First-principles data

At the DFT (r2SCAN) level, WP2 (space group Cmc21) shows a volume of 14.8 Å³/atom. Experimentally, it has a volume of 14.64 Å³/atom (diffraction).

According to PET-OMat-S (machine-learned potential), Sc3N2 (space group P-3m1) (+1.5% biaxial strain in the (0001) plane) has an energy relative to the unstrained cell of 6.411 meV/atom and a mean in-plane stress, positive in tension of 4.700 GPa.

At the DFT (r2SCAN) level, ordered Cd0.25Zn0.75S0.75Te0.25 (space group P3m1) (+1.5% uniaxial strain along [1-100], other dimensions held) shows a lowest optical phonon at the zone centre (negative if imaginary) of 40.01 cm⁻¹.

According to DFT (r2SCAN), InSb-I (at 3 GPa) has a mean lattice thermal conductivity at 300 K of 16.40 W/(m K) and a mean lattice thermal conductivity at 300 K with a single isotope of each element of 16.54 W/(m K). Experiment gives InSb (F-43m) at ambient pressure a thermal conductivity of 17 W/(m K) (273 K).

According to DFT (r2SCAN), BaCdOTe (space group P63mc) (remark: without LO-TO splitting) has a top optical phonon of 496 cm-1.

According to DFT-PBEsol, TaVSn2 (space group I4mm) (at 3 GPa) has a volume of 19.8 Å³/atom.

At the DFT (LDA) level, Ba2AlNbO6 (space group Fm-3m) (remark: doubtful: it includes the strain energy of another functional's geometry) shows an energy of formation of -3.35 eV/atom.

According to DFT (r2SCAN), GaZn2Ti3 (space group P4/mmm) has a volume of 15.3 Å³/atom.

At the DFT (r2SCAN) level, Al4FeLaGe2 (space group R-3m) shows a density of 4.769 g/cm³, a mean distance to the nearest neighbour of 2.555 Å, a lattice constant a of 4.082 Å, a lattice constant c of 32.42 Å and a mean distance from the Fe site to its 8 nearest neighbours of 2.467 Å.

At the DFT (LDA) level, In3GaPSb3 (space group Pm) shows a lowest optical phonon at the zone centre (negative if imaginary) of 27.69 cm⁻¹.

According to DFT (r2SCAN), LiZn2GaS4 (space group I-42m) (at 10 GPa) has a static permittivity of 7.2.

According to HISS, MgBaGe (space group P4/nmm) has a density of states within about 0.2 eV of the Fermi level of 0.063 states/eV per atom.

According to PET-MAD-S 1.6+D3(BJ) (machine-learned potential), Al2ZnGeN4 (space group Pm) has a volume of 10.8 Å³/atom.

At the MACE-MPA-0 (machine-learned potential) level, Ga4PN3 (space group Pm-3m) shows an energy of formation of 0.19 eV/atom.

According to DFT-PBEsol, SnF3 (space group Fm-3m) has an energy of formation of -2.41 eV/atom.

At the PET-MAD-S 1.6 (machine-learned potential) level, ordered GeS0.2Se0.2Te0.6 (space group Cm) shows an energy of formation of -0.08 eV/atom.